Within MACE-MPA-0 (machine-learned potential), AlInPSb (R3m) is found to have a volume of 27 Å³ per atom.
TiZrSrBaO6 (F-43m) was studied in r2SCAN, where its volume equals 13 Å³ per atom.
In experiments on In (I4/mmm), the volume is 26.14 Å³/atom (diffraction). Within PET-OMAD-S (machine-learned potential), In (P63/mmc) is found to have a volume of 26 Å³ per atom.
ZnLi5 (P-62m) was studied in PET-MAD-S 1.6 (machine-learned potential), where its volume equals 18 Å³ per atom.
Within PBEsol, Zr3Hf (P63/mmc) is found to have a volume of 22 Å³ per atom.
Within PBEsol, TiWN2 (P-3m1) is found to have a volume of 10 Å³ per atom.
Mg2STe (Pmn21) was studied in PET-MAD-S 1.6 (machine-learned potential), where its volume equals 28 Å³ per atom.
Within MACE-MPA-0 (machine-learned potential), GaInZr4 (P-6m2) is found to have a volume of 21 Å³ per atom.
Within r²SCAN+rVV10, CuSnO2 (P4mm) (remark: doubtful: it relaxed to a cell whose proportions differ from the given one's by over 8%) is found to have a volume of 16 Å³ per atom.
KCsBr2 (R-3m) was studied in PET-MAD-S 1.6+D3(BJ) (machine-learned potential), where its volume equals 41 Å³ per atom.
Measurements on Li2Se (Fm-3m) find a volume of 18.05 Å³/atom (diffraction). Within MACE-MPA-0 (machine-learned potential), antifluorite lithium selenide (Fm-3m) is found to have a volume of 18 Å³ per atom.
NaSnP (P63mc) was studied in PBE, where its volume equals 26 Å³ per atom.